Calculated properties

| formula | symmetry | system | measured | functional | calculated VBM–CBM gap [eV] |
|---|---|---|---|---|---|
| Y26S27 | Fm-3m | no spin | - | r2SCAN+rVV10 | 0.00 |
| Zr8C3N2 | C2/m | - | - | r2SCAN+rVV10 | 0.00 |
| Sr₇AgSn₈F₄₈ | I4/mmm, tetragonal | - | - | r2SCAN0 | 4.08 |
| tantalum dioxide (TaO₂) | I4₁/a, tetragonal | no spin | TaO2 (P42/mnm): band gap = 0.3 eV (film, spectroscopic ellipsometry) | HSE06 | 1.31 |
| silver bismuth telluride (AgBiTe₂) | R-3m, rhombohedral | - | AgBiTe2 (rocksalt (B1), Fm-3m): band gap = 0.3 eV | HSE06 | 0.30 |
| MgZr₂N₃ | C2/m, monoclinic | - | - | r2SCAN | 0.00 |
| Ne₆₃Br | Fm-3m, cubic | - | - | rev-vdW-DF2 | 0.00 |
| Bi₇PtSb₂₄S₄₈ | P1, triclinic | - | - | HSE06 | 1.31 |
| luzonite-type InGa3P4 | P-43m | - | - | HSE06 | 2.04 |
| CaTe₂O₅ | P2₁/c, monoclinic | - | - | HSE06 | 4.72 |
| K₂HgGeTe₄ | I-42m, tetragonal | - | - | HSE06 | 1.03 |
| scandium tantalate (ScTaO₄) | Cmc2₁, orthorhombic | - | - | HSE06 | 5.21 |